Task: estimate the revPBE result for cubic Mn<sub>3</sub>InC [#221] (spins ferromagnetic).
Answer: N(E) within ~0.4 eV of E<sub>F</sub> 0.917 states/eV per atom, spin polarisation in the vicinity of the Fermi level -31.52 % and highest spin magnetic moment among all atomic sites 1.475 Bohr magnetons

Task: estimate the HSE06@PBE result for tetragonal CsLiZnF<sub>4</sub> [#123] (at 2 GPa).
Answer: calculated lowest direct bandgap 7.627 eV

Task: estimate the PBEsol result for cubic MoRuSi [#216].
Answer: heat of formation -0.24 eV/atom

Task: estimate the PBEsol result for Li3PS4 [I-42m] (-1% uniaxial strain along [110]).
Answer: softest optical mode frequency at q = 0 (negative if unstable) 89.98 cm^-1

Q: What does EAM (force field) give for tetragonal CoAgCu<sub>6</sub> [#123]?
A: The volume per atom is 12.6 Å³/atom.

Q: What does SCAN give for BaSrHf₂O₆ [P4/mmm, No. 123] (+0.5% uniaxial strain along [001])?
A: The CBM effective mass is 0.48 m_0.

Task: estimate the rigid-ion Morse (force field) result for monoclinic Mg<sub>5</sub>ZnO<sub>6</sub> [#12] (+1% biaxial strain in the (001) plane).
Answer: total energy per atom referenced to zero strain 2.014 meV per atom and average in-plane stress (tensile positive) 3.358 GPa

Task: estimate the vdW-DF-cx result for monoclinic HfZr<sub>3</sub>N<sub>4</sub> [#12] (+2.4% uniaxial strain along [100], other dimensions held).
Answer: N(E) within ~0.4 eV of E<sub>F</sub> 0.320 states/eV per atom

Task: estimate the rev-vdW-DF2 result for 2H-MoTe2 [P63/mmc] (+1.5% biaxial strain in the (0001) plane).
Answer: lattice parameter a 3.587 Å, c lattice constant 13.95 Å, crystal density 7.501 g/cm^3, average nearest-neighbor distance ⟨d<sub>NN</sub>⟩ 2.742 Å, minimum distance from Mo to its nearest neighbors 2.742 Å and longest Mo–X distance (X = first-shell neighbor) 2.742 Å
Experiment gives unstrained MoTe2 (P63/mmc) a density of 7.7 g/cm³. Experiment gives unstrained MoTe2 (trigonal prismatic coordination, P63/mmc) a = 3.517 Å.

Task: estimate the TPSS result for Al2AsSb [R3m] (-2% biaxial strain in the (11-20) plane).
Answer: total energy per atom referenced to zero strain 8.463 meV per atom and average in-plane stress (tensile positive) -2.562 GPa

Q: What does PBE give for LiFeAs [P4/nmm] (no spin)?
A: The volume per atom is 14.6 Å³/atom.
Experiment gives LiFeAs (P4/nmm) a volume of 14.94 Å³/atom (100 K, diffraction).

Q: What does r2SCAN give for trigonal Cd<sub>2</sub>SeTe [#156]?
A: The softest optical mode frequency at q = 0 (negative if unstable) is 30.47 cm^-1.

Q: What does HSEsol give for tetragonal ZrTiO<sub>4</sub> (zirconium titanate) [#119] (-1.5% uniaxial strain along [001])?
A: The calculated E<sub>g</sub> is 3.52 eV.
When unstrained ZrTiO4 (alloy, Pbcn) is measured, the band gap is 3.65 eV (diffuse reflectance at room temperature).

Task: estimate the PBEsol result for Ti3HfSi4 [Pmmm].
Answer: crystal density 6.070 g/cm^3, average nearest-neighbor distance ⟨d<sub>NN</sub>⟩ 2.630 Å, lattice parameter a 3.682 Å, b lattice parameter 4.236 Å, c lattice constant 7.620 Å and mean distance between the hafnium site and the 12 closest atoms 2.793 Å

Task: estimate the PET-OMat-S (machine-learned potential) result for trigonal Ru<sub>3</sub>IrCo<sub>3</sub> [#156] (-3% uniaxial strain along [0001]).
Answer: total energy per atom referenced to zero strain 14.44 meV per atom and uniaxial stress (tension positive) -12.14 GPa

Task: estimate the HSE06@PBE result for tetragonal Pb<sub>2</sub>GaNbO<sub>6</sub> [#123] (+0.5% biaxial strain in the (100) plane).
Answer: calculated lowest direct bandgap 2.762 eV